DFT results

Crystal & Space group & Functional & Volume [Å³ per atom] & observed \\
\hline
La4CuP4O & R-3m, #166 & r²SCAN+rVV10 & 23 & - \\
GdLuO3 & Pnma, #62 & DFT-r2SCAN & 14 & - \\
Na2FeRh3O7 & P63/mmc, #194 & r²SCAN+U & 11 & - \\
Nb2V5Cu3 & Pmma, #51 & DFT-r2SCAN & 14 & - \\
Mg3InN3 & P41 & DFT-r2SCAN & 13 & - \\
MoIrAl3 & Fm-3m & DFT-r2SCAN & 15 & - \\
Cu4VO4 & Immm, #71 & r²SCAN+U & 12 & - \\
MgBe3O4 & P21 & DFT-r2SCAN & 8 & - \\
Sc2Be3C3 & P63/mmc, #194 & DFT-r2SCAN & 10 & - \\
SiTeSe & P21/c, #14 & r²SCAN+rVV10 & 31 & - \\
NiRh2Sb3 & C2/m & r²SCAN+rVV10 & 18 & - \\
Cr3BO6 & Pnma, #62 & DFT-r2SCAN & 9 & volume = 9.14 Å³/atom (diffraction) \\
Mo2O2BrCl5 & Cm, #8 & r²SCAN+U+rVV10 & 23 & - \\
Ca3Ru & R-3m, #166 & DFT-r2SCAN & 36 & - \\
BaIn2ZrSe6 & P-1, #2 & DFT-r2SCAN & 32 & - \\
SrWBS5 & P-1, #2 & DFT-r2SCAN & 23 & - \\
RbAgMoS4 & I-4, #82 & r²SCAN+rVV10 & 26 & - \\
K9Co7O16 & P2, #3 & r²SCAN+U & 16 & - \\
Cu4Mn3FeIn8O20 & Pmm2 & DFT-r2SCAN & 13 & - \\
MgNi2Pd9Te2 & C2/m, #12 & DFT-r2SCAN & 16 & - \\
TiMnRuAl & F-43m & DFT-r2SCAN & 14 & - \\
BiCoGaO6 & P321 & r²SCAN+U+rVV10 & 10 & - \\
MgV4O10 & P-1 & r²SCAN+U & 12 & - \\
Cu4Si3 & I-4m2 & DFT-r2SCAN & 14 & - \\